DFT results

| compound | space group | system | theory | remark | result | experiment |
|---|---|---|---|---|---|---|
| orthorhombic Ta2Si2CGe3 | Cmm2 | at the lattice parameters of Pb2Si2CGe3 | LDA | - | theoretical energy gap 0.0 eV | - |
| tetragonal BaBi2Pb | P4/mmm | - | PET-OMat-S (machine-learned potential) | - | lowest zone-center optical phonon frequency (negative if imaginary) -28.11 1/cm | - |
| rhombohedral MgGa2N2 | R-3m | - | PBE | - | theoretical direct gap Eg,dir 1.403 eV | - |
| CsCl-type ScRu | - | under biaxial strain of -1.5% in the (001) plane | PBEsol | - | density of electronic states g(E) within roughly 0.2 eV on either side of the Fermi level 0.890 states/eV per atom; average Fermi velocity 5.252 10⁵ m/s; strain energy Es 6.570 meV per atom; average in-plane stress (tensile positive) -4.445 GPa | - |
| w-BN | P6_3mc | under biaxial strain of +0.75% in the (0001) plane | PBE+D3(BJ) | - | V/N 6 Å³/atom | unstrained BN (F-43m): volume = 5.91 Å³/atom (diffraction) |
| orthorhombic HfZrTi2NbN5 | Imm2 | under uniaxial strain of +1% in the [010] direction | PBEsol | - | density of electronic states g(E) within roughly 0.2 eV on either side of the Fermi level 0.401 states/eV per atom; strain energy Es 1.792 meV per atom; σ_uniaxial (tensile > 0) 5.736 GPa | - |
| monoclinic ordered PdSe1.5S0.5 | P2_1 | under biaxial strain of +1.5% in the (001) plane | rev-vdW-DF2 | - | largest Se–ligand distance in the first coordination shell 2.536 angstrom; out-of-plane strain normal to (001) -4.004 % | - |
| corundum-type Ti2O3 | R-3c | under uniaxial strain of +0.5% in the [0001] direction | LDA | doubtful | density of electronic states g(E) within roughly 0.2 eV on either side of the Fermi level 0.427 states/eV per atom | - |
| Li6ZnO4 | P42/nmc | +0.5% biaxial strain in the (001) plane | PET-OMAD-S (machine-learned potential) | without LO-TO splitting | highest phonon wavenumber at q = 0 (without LO–TO splitting) 678 1/cm | - |
| PbNb2O6 | R3 | -1% biaxial strain in the (0001) plane | r2SCAN | doubtful | theoretical energy gap 3.0 eV | - |
| TaNb6C7 | R-3m | - | PET-MAD-S 1.6 (machine-learned potential) | - | elastic stiffness c44 171.3 GPa | - |
| ZrO2 | P42/nmc | - | r2SCAN | without LO-TO splitting | highest phonon wavenumber at q = 0 (without LO–TO splitting) 647 1/cm | highest zone-centre phonon = 648 cm⁻¹ (tetragonal, powder, Raman spectroscopy) |
| monoclinic PdPtTe2Se2 | P2/m | - | PBEsol | - | crystal density 9.020 g/cm^3; average nearest-neighbor distance 2.584 angstrom; lattice parameter a 5.015 angstrom; b 3.874 angstrom; cell length c 6.774 angstrom; lattice angle β of the conventional cell 91.88 degrees | - |
| trigonal Al2GaP2As | P3m1 | under uniaxial strain of +2% in the [11-20] direction | GW (G0W0@LDA) | - | theoretical direct gap Eg,dir 1.876 eV | - |
| trigonal Sn2Si4C3Ge3 | P3m1 | - | LAK | - | density of electronic states g(E) within roughly 0.4 eV on either side of the Fermi level 0.159 states/eV per atom | - |
| tetragonal K2TaSbO6 | P4/mmm | - | PBE | - | V/N 13 Å³/atom | - |